Calculated properties

Os2VAl (Fm-3m, no. 225); DFT-HSE06; theoretical VBM–CBM gap 0.00 eV
CsRbHf4Zr4N10 (Pmc21, no. 26); r2SCAN+rVV10; theoretical VBM–CBM gap 0.00 eV
Na2IrO3 (C2/m); DFT-r2SCAN; theoretical VBM–CBM gap 0.00 eV; vs lab value: band gap = 0.34 eV (monoclinic layered honeycomb, single crystal, 130 K, angle-integrated photoemission with in-situ potassium deposition)
orthorhombic κ-Ga2O3; DFT-HSE06; theoretical VBM–CBM gap 4.29 eV; vs lab value: band gap = 4.9 eV (κ)
Mg2Nb5Ir5Zn3Sb2 (Imm2, no. 44); DFT-HSE06; theoretical VBM–CBM gap 0.66 eV
BaLaH3O (P4/nmm); DFT-HSE06; theoretical VBM–CBM gap 2.32 eV
Cu2MgSiTe4 (I-42m); HSE06 with spin-orbit coupling; theoretical VBM–CBM gap 1.35 eV
spinel MgGa2O4 (Fd-3m, no. 227); DFT-HSE06; theoretical VBM–CBM gap 5.14 eV
BaMg16Zn15Te32 (F222, no. 22); HSEsol; theoretical VBM–CBM gap 2.48 eV
NaAlTeS (C2/c, no. 15); DFT-HSE06; theoretical VBM–CBM gap 2.97 eV
Ru2GaAs (P21, no. 4); DFT-r2SCAN; theoretical VBM–CBM gap 0.00 eV
LiSrSb (Pnma); DFT-HSE06; theoretical VBM–CBM gap 1.18 eV